Bi2WO6 in Aea2, -1% biaxial strain in the (100) plane by MACE-MPA-0 (machine-learned potential) => volume per atom 14.4 Å³ per atom; vs experiment: unstrained Bi2WO6 (Pca21): volume = 13.55 Å³/atom (diffraction)
rhombohedral thallium antimony telluride (TlSbTe$_2$) in R$\bar{3}$m, at 3 GPa by mBEEF => calculated electronic band gap 0.00 eV